Calculated properties

3C-SiC (space group F-43m) | revPBE | shear modulus (Hill average): 188.0 GPa | Young's modulus (Hill average): 435.0 GPa | energy relative to the P63mc structure: -0.33 meV/atom | Poisson's ratio (Hill average): 0.157 | Vickers hardness (empirical estimate): 28.39 GPa [experiment: shear modulus 192 GPa (zinc blende (3C, beta), quoted earlier experiment), Young's modulus 470 GPa (sphalerite), Poisson's ratio 0.16 (β, cubic, polycrystal, CVD material), Knoop hardness 2540 kgf/mm² (beta, CVD, 500 g load)]